First-principles data

BaGaAl in Cm by r²SCAN => imaginary part of the dielectric constant due to interband transitions at 3 eV 16, imaginary part of the dielectric constant due to interband transitions at 5 eV 5.0
Ti3Pt4As4 in I-42m by HSE06 => computed smallest direct band-gap energy Eg,dir 1.64 eV, computed Eg^SOC 1.27 eV, computed smallest direct gap including spin–orbit coupling (SOC) 1.52 eV
C22H20Ag2F6N4O6S2 in P-1 by r2SCAN+rVV10 => conduction-band effective mass 9° off the ac-plane normal 10 mₑ, effective electron mass at 6° to the c direction 19 mₑ, electron effective mass along a direction 8° from [100] 31 mₑ
Rb4P2Se9 in C2/c by r2SCAN+rVV10 => energy separation between the two highest valence bands 0.00 eV
Sr2CeI6 in C2/m by r2SCAN+rVV10 => Vzz at the Sr nucleus -0.70 ×10²¹ V/m², EFG asymmetry (Sr) 0.63, unsigned quadrupole coupling constant (QCC) of Sr 5.17 MHz, frequency of the uppermost Sr NQR line 0.833 MHz
Ba6Se3SCl2 in C2/m by r2SCAN+rVV10 => cell volume per atom 33.7 Å3/atom
C2H4N2O2 in P21/c by r2SCAN+rVV10 => cell volume per atom 8.7 Å3/atom [experimental value: volume 9.66 Å³/atom (293 K, diffraction)]
Bi4MnSe7 in C2/m by r2SCAN+rVV10 => average spin moment ms per Mn site including the moments it induces 5 μB
LaNiPdAl in R3m by r²SCAN => La 5d PDOS at EF (states/eV/La atom) 0.65, La 4f PDOS at EF (states/eV/La atom) 0.092, Ni 3d PDOS at EF (states/eV/Ni atom) 0.40, Pd 4d PDOS at EF (states/eV/Pd atom) 0.15, Al 3p PDOS at EF (states/eV/Al atom) 0.64
YAlCO in P63mc by r²SCAN => cell volume per atom 13.4 Å3/atom
Sc3Rh2Si4 in C2/m by r²SCAN => cell volume per atom 16.4 Å3/atom
Tl2Pb2Te3 in C2/m by r2SCAN+rVV10 => electron effective mass 0.17 mₑ
MgMnPdAu in F-43m by r²SCAN => modulus of the Mn atomic spin moment with SO coupling 4.22 μB
Co2NiPt in I-4m2 by r²SCAN => real part of the dielectric function at 633 nm -8.7, dielectric loss factor ε″ at 633 nm wavelength 25
Cs2CeUSe6 in Fm-3m by HSE06 => computed smallest direct band-gap energy Eg,dir 0.80 eV, computed Eg^SOC 0.49 eV, computed smallest direct gap including spin–orbit coupling (SOC) 0.49 eV
Sr3CrSbO7 in I4mm by r2SCAN+U => shear modulus 81.7 GPa, E-modulus 203 GPa, Poisson's ratio (μ) 0.24, ρ 5.65 g/cm^3, bulk modulus of elasticity 131 GPa, universal anisotropy 0.21
NaP2 in C2/m by r2SCAN shifted to the HSE06 gap => RI at 589 nm (33° from the c axis) 2.60, real part of the refractive index at 589 nm with the electric field 42° off the a axis 3.17, b-axis refractive index at 589 nm 3.43
Pt3Ge in I4/mcm by r²SCAN => cell volume per atom 15.3 Å3/atom
Y4Mg3Pt2 in P2/m by r²SCAN => ħω_p 2.97 eV, root mean square (RMS) electron velocity on the Fermi surface 3.56 ×10⁵ m/s, interconnect figure of merit ρλ 21.1 ×10⁻¹⁶ Ω m², lowest plasma frequency ωp 2.38 eV, largest principal plasma frequency 3.39 eV, product of resistivity and electron mean free path along the most favourable axis 17.3 ×10⁻¹⁶ Ω m²
La2NiPd4As3 in P-4m2 by r²SCAN => magnetic moment per atom 0.00 μB/atom
Pt3InO6 in Cmmm by r²SCAN => average QTAIM atomic volume of Pt 15.4 Å³, average QTAIM atomic volume of In 12.1 Å³, average QTAIM atomic volume of O 10.1 Å³
FeCoGa2 in P4/mmm by r²SCAN => magnetic moment per atom 0.00 μB/atom
Ca2AuIn3 in Pmm2 by r²SCAN => width of the energy range where the principal components of Re ε differ in sign 0.00 eV, mean imaginary dielectric constant ε₂ due to interband transitions at wavelengths of 800 to 2500 nm 20
Hf2CuAl3 in P63/mmc by r²SCAN => imaginary part of the dielectric constant due to interband transitions at 3 eV 16, imaginary part of the dielectric constant due to interband transitions at 5 eV 11